- iron trigallide (FeGa3) (P42/mnm), +2% (001) biaxial strain, out-of-plane dimension fixed: DFT (PBE) calculated band-gap energy 0.46 eV
- Li6O2ClBr (P4/mmm), uniaxially strained by +3.6% along [001]: GW (G0W0 from PBE) calculated band-gap energy 6.43 eV
- TlNa2 (P6/mmm): r2SCAN meta-GGA (remark: doubtful) N(E) within ~0.2 eV of EF 0.376 states/eV per atom, average vF 6.597 10⁵ m/s
- InGa5Se4S2 (Cm): r²SCAN+rVV10 calculated direct gap Eg,dir 1.306 eV
- TiSi (Cmmm): optB86b-vdW N(E) within ~0.2 eV of EF 0.563 states/eV per atom, average vF 4.299 10⁵ m/s
- MgCuO2 (R-3m): DFT (PBEsol) volume 9.3 Å3/atom
- Ti8CN7 (Cmmm): PET-OMat-S (machine-learned potential) Voigt–Reuss–Hill shear modulus 163.9 GPa, Young's modulus (Voigt–Reuss–Hill average) 410.0 GPa, polycrystalline Poisson's ratio ν (Hill average) 0.251, polycrystalline longitudinal sound velocity 9.661 km s⁻¹, polycrystalline transverse sound velocity 5.573 km s⁻¹, Debye temperature from elastic constants 863.9 K
- NaNbS2 (P63/mmc), -3.6% (10-10) biaxial strain, out-of-plane dimension fixed: PET-MAD-S 1.6 (machine-learned potential) (remark: without LO-TO splitting) highest phonon wavenumber at q = 0 (without LO–TO splitting) 435 1/cm
- Zr2GeSiO8 (Cmm2): rigid-ion Morse (force field) (remark: without LO-TO splitting) highest phonon wavenumber at q = 0 (without LO–TO splitting) 1012 1/cm
- ZrTiN (Pmn21): RPBE (remark: doubtful: it includes the strain energy of another functional's geometry) heat of formation -1.12 eV per atom
- GaBN2 (P-4m2): r2SCAN meta-GGA volume 8.4 Å3/atom
- FeCo2Ni (P4mm): r2SCAN meta-GGA calculated band-gap energy 0.00 eV
- Cd5STe4 (R3m), ε = +1.6% along [11-20], all other strain components zero: DFT (PBEsol) (remark: doubtful: the gap is so narrow that the bands may be inverted) effective mass of electrons 0.05 m0
- W4Fe2B (Fd-3m): DFT (PBE) maximum local spin moment 1.650 μB
- Pb2LaNbO6 (C2/m): MACE-MPA-0 (machine-learned potential) (remark: without LO-TO splitting) highest phonon wavenumber at q = 0 (without LO–TO splitting) 696 1/cm
- shandite-type Rh3Pb2Se2, P = 8 GPa: DFT (PBEsol) volume 18.2 Å3/atom
- Mg3CdZn2O6 (Cm), biaxial ε∥ = -2%, (001) plane: LAK effective mass of electrons 0.30 m0
- Mg2Cd2SSeTe2 (Pmm2): r2SCAN meta-GGA volume 29.8 Å3/atom
- SnSi3C4 (Amm2): GFN1-xTB (tight binding) (remark: without LO-TO splitting) highest phonon wavenumber at q = 0 (without LO–TO splitting) 812 1/cm
- InGa2N3 (P63mc), -1.5% (0001) biaxial strain, out-of-plane dimension fixed: DFT (PBE) ⟨dNN⟩ 1.978 angstrom, shortest N–neighbor distance in the first coordination shell 1.931 angstrom, first-shell N bond distance (max.) 2.180 angstrom
- c-boron monophosphide, uniaxially strained by -3% along [111]: GFN1-xTB (tight binding) strain energy Es 12.61 meV/atom, uniaxial tensile stress (negative in compression) -11.40 GPa
- MgZn3S2Te2 (P3m1): PET-OMAD-S (machine-learned potential) heat of formation -0.71 eV per atom
- HfMo2N3 (P-6m2): PET-MAD-S 1.6 (machine-learned potential) volume 10.6 Å3/atom
- Ge5SSeTe3 (Cm), +2% uniaxial strain along [010]: DFT-LDA calculated band-gap energy 0.29 eV
- Ni5Pd3 (I4/mmm), -0.5% biaxial strain in the (001) plane: DFT (PBEsol) N(E) within ~0.2 eV of EF 1.683 states/eV per atom, spin polarisation near the Fermi level -78.81 %, maximum local spin moment 0.814 μB
- indium(II) sulfide (InS) (P63/mmc): HSE06+D3(BJ) calculated direct gap Eg,dir 1.734 eV; vs measured: InS (orthorhombic, Pnnm): smallest direct gap = 2.58 eV (single crystal, 10 K, optical absorption)
- In2TeSe (R3m), P = 4 GPa: DFT-LDA volume 27.4 Å3/atom
- CuNiMn4O8 (F-43m): DFT (PBE) (remark: doubtful: it includes the strain energy of another functional's geometry) heat of formation -1.52 eV per atom
- ScBi2GaO6 (R3): B3LYP calculated direct gap Eg,dir 4.802 eV
- Mg3Zn3S5Se (P3m1), keeping the Cd3Zn3S5Se lattice: DFT (PBEsol) calculated direct gap Eg,dir 1.570 eV
- In8GeSiO16 (P-1), P = 2 GPa: TPSS (remark: doubtful) reciprocal of the direction-averaged inverse hole effective mass 5.144 m0
- TaCoAl (Cmmm): DFT (PBE) heat of formation -0.19 eV per atom